First-principles data

DFT (PBE) gives Ga6P3SbAs2 (space group C2) a mean distance from Sb to its 4 nearest neighbours of 2.610 Å and a mean distance from As to its 4 nearest neighbours of 2.472 Å.
AM05 predicts that a neutral Al vacancy in CoAl2O4 (space group Fd-3m) (28-atom cell, from the pure elements) (remark: doubtful: it includes the strain energy of another functional's geometry) has a formation energy of 7.0 eV.
DFT-LDA gives substitutional indium on the gallium site (In_Ga) (site 1 of 3) in Ga5Al2Sb7 (space group Imm2) (site fraction 1/10) (remark: doubtful: it includes the strain energy of another functional's geometry) a substitution energy of 0.1 eV.
DFT (PBE) predicts that the strontium iodide(100) surface (space group Pnma) (18.9 Å thick film) has a calculated smallest direct gap of 3.855 eV.
HSE06@PBE predicts that a neutral selenium vacancy defect (v_Se) (next to 2 Al and 1 Ga) in a sheet of Al2InGaSe4 (cell size N_atoms = 32) (remark: doubtful) has an ionization potential of 6.0 eV.
r2SCAN meta-GGA gives monoclinic NaOH (space group P21/m) (remark: doubtful) a lattice constant c of 5.715 Å.
HSE06@PBE gives the chalcopyrite cadmium tin phosphide(110) surface (4.2 Å thick film) an electron affinity of 3.9 eV. As measured, CdSnP2 (chalcopyrite, I-42d) has an electron affinity of 4.41 eV.
CHGNet 0.3.0 (machine-learned potential) gives the Co2GeSi(001) surface (space group P21) (9.0 Å thick film) a surface energy of 1.1 J/m².
r2SCAN meta-GGA predicts that HfZrNbN3 (space group I4mm) has a volume of 12 Å³ per atom.
PBE+D3(BJ) gives substitutional gallium on the germanium site (Ga_Ge) in ilmenite-type zinc metagermanate (12.5% Ga-doped) a net spin moment of the cell of 1 μB and a largest spin moment on one atom of 0.093 μB.
PBE0@PBE predicts that Ga2TeSe (space group P3m1) has a calculated smallest direct gap of 1.363 eV. In experiments on GaTe0.5Se0.5 (alloy, monoclinic, C2/m), the band gap is 1.8 eV (nanostructure, photoluminescence).
r2SCAN meta-GGA gives a neutral interstitial hydrogen atom (H_i) in Si3CO8 (space group C2) (24-site supercell, all Δμ = 0 relative to the elemental phases) (remark: doubtful: it includes the strain energy of another functional's geometry) a formation energy of 1.4 eV.
DFT (PBE) predicts that TiWCo6 (space group P4/mmm) has a density of states within about 0.4 eV of the Fermi level of 1.067 states/eV per atom.
DFT-LDA predicts that the (110) surface of Ta2O5 (space group Cmmm) (3.7 Å film) has a surface energy of 0.8 J/m².
SevenNet-l3i5 (machine-learned potential) gives HfZr2N3 (space group I4/mmm) a formation energy of -1.7 eV per atom.
DFT (PBEsol) gives a neutral copper vacancy defect (v_Cu) (16-fold site) in ZrCu5 (space group F-43m) (cell size N_atoms = 24) a mean outward shift of the defect site's first shell of neighbours of 0.004 Å and a largest shift of a host atom of 0.025 Å.
HSE06 hybrid DFT predicts that a sheet of MgCdCl4 (space group C2/m) (3 layers) has a calculated band gap of 5.5 eV.
PET-OMAD-S (machine-learned potential) predicts that the (11-20) surface of Pb2SSe (space group R-3m) (4.3 Å film) has a surface energy of 0.3 J/m².
DFT-LDA predicts that substitutional chlorine on the oxygen site (Cl_O) (next to 1 Cd and 3 Ga) in Cd2InGa3O8 (space group R-3m) (site fraction 1/16) (remark: doubtful: it includes the strain energy of another functional's geometry) has a substitution energy of 2.6 eV.
DFT (PBEsol) predicts that TiHfZrNbO8 (space group Pmmm) has a net magnetic moment of 0.0 μB per atom.
rev-vdW-DF2 gives a neutral selenium vacancy defect (v_Se) (next to 3 Bi and 3 Ge) in GeBiSbSe4 (space group R3m) (cell size N_atoms = 28) a mean outward shift of the defect site's first shell of neighbours of -0.080 Å and a largest shift of a host atom of 0.165 Å.
DFT (PBEsol) predicts that the Cd3ZnS2Se2(11-20) surface (space group R3m) (4.1 Å thick film) has a surface energy of 0.3 J/m².
DFT (PBEsol) gives the copper(111) surface (space group Fm-3m) (22.6 Å thick film) a mean distance to the nearest neighbour of 2.515 Å, a distance between the film's outermost nuclei of 20.55 Å and a shortest distance between two atoms of 2.507 Å.
DFT (PBEsol) gives a neutral oxygen vacancy defect (v_O) (site 2 of 3) in GeSi3O8 (space group Cmmm) (24-site supercell, all Δμ = 0 relative to the elemental phases) a formation energy of 5.3 eV.
DFT (PBEsol) predicts that the GaAlAs2(010) surface (space group Cm) (8.0 Å thick film) has an electron affinity of 4.2 eV.
PET-OMat-S (machine-learned potential) gives a neutral zirconium vacancy defect (Va_Zr) (site 1 of 3) in Hf2Zr3VN6 (space group C2) (36-site supercell, all Δμ = 0 relative to the elemental phases) a formation energy of 2.5 eV.
PBEsol+D3 predicts that a neutral P vacancy (site 4 of 6) in InGa3Al2P6 (space group P3m1) (36-atom cell) (remark: doubtful) has a net spin moment of the cell of 0.246 μB and a largest spin moment on one atom of 0.047 μB.
r²SCAN+D3(BJ) predicts that a 2D slab of InGaSe2 (space group P-3m1) (layer count 3) has a calculated band gap of 1.3 eV.
DFT (PBE) gives corundum-type In2O3 (space group R-3c) a lattice constant a of 5.575 Å and a lattice constant c of 14.76 Å. As measured, it has a = 5.478, c = 14.51 Å (rhombohedral).
PET-OMat-S (machine-learned potential) gives a neutral palladium antisite on the tantalum site (Pd_Ta) in Ta2PdS6 (space group C2/m) (27-site supercell, all Δμ = 0 relative to the elemental phases) (remark: doubtful: it includes the strain energy of another functional's geometry) a formation energy of 4.3 eV.
DFT (PBEsol) predicts that the LaIrP(110) surface (space group I41md) (4.4 Å thick film) has a work function of 3.0 eV.
r2SCAN meta-GGA gives Al3GaSb4 (space group P-43m) a volume of 29 Å³ per atom.